Simulation summary

[G0W0 with spin-orbit coupling] Cd2TeS (Pmc21): calculated band gap = 1.7 eV
[HSE06 hybrid DFT] K6Pb2O5 (potassium lead oxide) (P-1): calculated band gap = 3.1 eV
[r²SCAN+rVV10] La4Rh3 (I-43d): calculated band gap = 0.0 eV
[HSE06 hybrid DFT] AgCuZnGeTe4 (I-4): calculated band gap = 1.0 eV
[HSE06 hybrid DFT] CdSiN2 (Pmc21): calculated band gap = 2.4 eV
[HSE06 hybrid DFT] Ba3SrNb2O9 (P63/m): calculated band gap = 5.2 eV
[HSE06 hybrid DFT] Mg3WO6 (R3): calculated band gap = 4.8 eV
[HSE06 hybrid DFT] SnNbO4 (C2/c): calculated band gap = 2.4 eV
[r2SCAN meta-GGA] titanium phosphide (TiP) (P63/mmc): calculated band gap = 0.0 eV
[r²SCAN+rVV10] NpSe3 (neptunium selenide) (P21/m): calculated band gap = 0.0 eV
[HSE06 hybrid DFT] sulvanite-type copper tantalum sulfide (P-43m): calculated band gap = 3.0 eV; vs expt.: band gap 2.75 eV (sulvanite)
[r2SCAN meta-GGA] ZrRhCu (Pnma): calculated band gap = 0.0 eV
[r²SCAN+rVV10] Ag3BiSe3 (silver bismuth selenide) (P-31m): calculated band gap = 0.6 eV
[HSE06 hybrid DFT] Cu2CdGeTe3S (Cm): calculated band gap = 0.8 eV
[DD-r²SCANH with spin-orbit coupling] BaCu2Se2 (barium copper selenide) (Pnma): calculated band gap = 1.7 eV; vs expt.: band gap 1.8 eV (powder, 295 K, diffuse reflectance)
[HSE06 hybrid DFT] HgGa4As4S (R3m): calculated band gap = 1.0 eV